Computed values

Task: estimate the PBE result for KZnP (space group P6<sub>3</sub>/mmc) ((0001) plane strained biaxially by +1%) (remark: without LO-TO splitting).
Answer: highest zone-center phonon 294 cm-1

Task: estimate the PBE result for PbSnSSe (space group P4/mmm) (remark: without LO-TO splitting).
Answer: highest zone-center phonon 102 cm-1

Task: estimate the PBE result for Al<sub>3</sub>PAs<sub>2</sub> (space group I-4m2) (remark: without LO-TO splitting).
Answer: highest zone-center phonon 416 cm-1

Task: estimate the PET-MAD-S 1.6 (machine-learned potential) result for HfTiRu<sub>2</sub>O<sub>8</sub> (space group P2/m) (remark: without LO-TO splitting).
Answer: highest zone-center phonon 770 cm-1

Task: estimate the PET-OMat-S (machine-learned potential) result for rock-salt VN (space group Fm-3m) (remark: without LO-TO splitting).
Answer: highest zone-center phonon 350 cm-1

Q: What does MACE-MPA-0 (machine-learned potential) give for a 2D sheet of FeSe (uniaxial strain ε<sub>xx</sub> = -1%, x ∥ shortest lattice vector) (remark: without LO-TO splitting)?
A: The highest zone-center phonon is 279 cm-1.

As measured, SiO2 (P42/mnm) has a highest zone-centre phonon of 966.2 cm⁻¹ (Raman).
Q: What does MACE-MPA-0 (machine-learned potential) give for SiO<sub>2</sub> (space group P6<sub>3</sub>22) (remark: without LO-TO splitting)?
A: The highest zone-center phonon is 1225 cm-1.

In the lab, ZrC (Fm-3m) shows a zone-centre TO phonon of 434 cm⁻¹ (zone-centre optical mode, TO and LO not distinguished).
Q: What does PBE give for cubic ZrC (remark: without LO-TO splitting)?
A: The highest zone-center phonon is 419 cm-1.

Task: estimate the SevenNet-0 (machine-learned potential) result for LaRuSi (space group P4/nmm) (-4.5% (001) biaxial strain, out-of-plane dimension fixed) (remark: without LO-TO splitting).
Answer: highest zone-center phonon 327 cm-1

Task: estimate the r²SCAN result for Si<sub>2</sub>GeSn (space group R3m) (+2.4% uniaxial deformation along [1-100], cell otherwise fixed) (remark: doubtful: differences from other cells or methods may come from unequal k-meshes, smearings or other settings; without LO-TO splitting).
Answer: highest zone-center phonon 381 cm-1

Task: estimate the PBEsol result for Tl<sub>2</sub>ClI (space group R-3m) (remark: without LO-TO splitting).
Answer: highest zone-center phonon 113 cm-1

Task: estimate the PBEsol result for Li<sub>2</sub>GaAlO<sub>4</sub> (space group C2/m) (remark: without LO-TO splitting).
Answer: highest zone-center phonon 633 cm-1